Crystal  Symmetry  Case  Functional  Remark  Result  measured
Sc2Pd3In2  R-3m  -  GGA-PBEsol  -  D(E) averaged from about 0.2 eV below to about 0.2 eV above EF 0.413 states/eV per atom; modulus of rigidity (Hill average) 39.68 GPa; Young's modulus (Voigt–Reuss–Hill average) 106.1 GPa; elastic stiffness c11 173.8 GPa; elastic stiffness c12 82.27 GPa; elastic stiffness c13 65.79 GPa  -
IrRuGe2  Pmc21, No. 26  -  r2SCAN+rVV10  -  enthalpy of formation -0.29 eV/atom  -
PbMn3  P63/mmc, No. 194  -  PBEsol+SOC  -  total magnetic moment per atom 2.72 μB per atom  -
α-CdSO4  Pmn21  -  GGA-PBEsol  -  volume per atom 12.3 Å³/atom  volume = 12.12 Å³/atom (diffraction)
Zr2S  P63/mmc, No. 194  +1.5% uniaxial strain along [0001], other dimensions held  HSEsol  -  min. optical phonon freq. at Γ (imag. as negative) 84.83 cm^-1  -
SnCu2  P-3m1, No. 164  on the lattice of Cu2Al  HSE  -  calculated band-gap energy 0.00 eV  -
MgPtLa2N  P4/mmm, No. 123  -  GGA-PBEsol  -  min. optical phonon freq. at Γ (imag. as negative) 27.02 cm^-1  -
MoTa2Ti  P4/mmm, No. 123  -  GGA-PBEsol  -  elastic stiffness c13 139.4 GPa; elastic stiffness c33 243.2 GPa; elastic stiffness c44 17.59 GPa; direction-averaged ωp 6.526 eV; in-plane Drude plasma frequency 6.921 eV; free-carrier plasma energy in the c direction 5.654 eV  -
GaIn4As5  I-4, No. 82  -  PET-MAD-S 1.6 (machine-learned potential)  without LO-TO splitting  highest Γ-point phonon frequency 233 cm^-1  In0.8Ga0.2As (alloy, F-43m): highest zone-centre phonon = 250 cm⁻¹ (far-infrared reflectivity)
TiNiSb  F-43m  -  HSE  -  calculated band-gap energy 0.00 eV  -
Pb3S2Se  Cmcm, No. 63  -  M08-HX  -  calculated band-gap energy 3.22 eV  -
orthorhombic NiGe  Pnma, No. 62  -1% uniaxial strain along [001]  PET-OMAD-S (machine-learned potential)  without LO-TO splitting  highest Γ-point phonon frequency 279 cm^-1  -
Zr2N  I41/amd, No. 141  +1.5% biaxial strain in the (001) plane  PET-OMat-S (machine-learned potential)  -  ΔE vs. the undeformed cell 7.371 meV/atom; mean biaxial stress (tension positive) 4.598 GPa  -
MgCaSe2  R-3m, No. 166  -  HSE  -  calculated lowest direct bandgap 3.611 eV; mh* (harmonic average over directions) 0.404 m₀  -
spinel ZnGa2O4  Fd-3m  -  r²SCAN  without LO-TO splitting  highest Γ-point phonon frequency 709 cm^-1  highest zone-centre phonon = 706 cm⁻¹ (powder, Raman)
wurtzite ZnTe  -  +4.5% uniaxial strain along [0001]  r2SCAN+D3(BJ)  -  volume per atom 28.5 Å³/atom  unstrained ZnTe (P63mc): volume = 27.59 Å³/atom (diffraction)